Calculated properties

| Compound | Symmetry | Case | measured | Method | Remark | Result |
|---|---|---|---|---|---|---|
| monoclinic GaAlCu2Cl8 | #5 | - | - | Hartree-Fock | doubtful: it relaxed to a cell whose proportions differ from the given one's by over 8% | V/N 35.5 Å³ per atom |
| rhombohedral LaBaTe2 | #166 | under biaxial strain of +2% in the (0001) plane | - | HSEsol+SOC | - | mean density of states in a window of roughly ±0.2 eV centred on E_F 0.424 states/eV per atom; mean Fermi velocity ⟨v_F⟩ 6.091 10⁵ m/s; energy relative to the unstrained structure 5.316 meV atom⁻¹; mean in-plane stress σ_∥ (positive = tensile) 1.097 GPa |
| BiNbO4 | I41/a | - | BiNbO4 (P-1): volume = 13.55 Å³/atom (diffraction) | AM05 | - | V/N 13.4 Å³ per atom |
| lithium niobate-type TiMgO3 | - | +2% uniaxial strain parallel to [11-20] | - | LDA | - | energy relative to the unstrained structure 3.270 meV atom⁻¹; uniaxial stress σ (positive in tension) 5.301 GPa |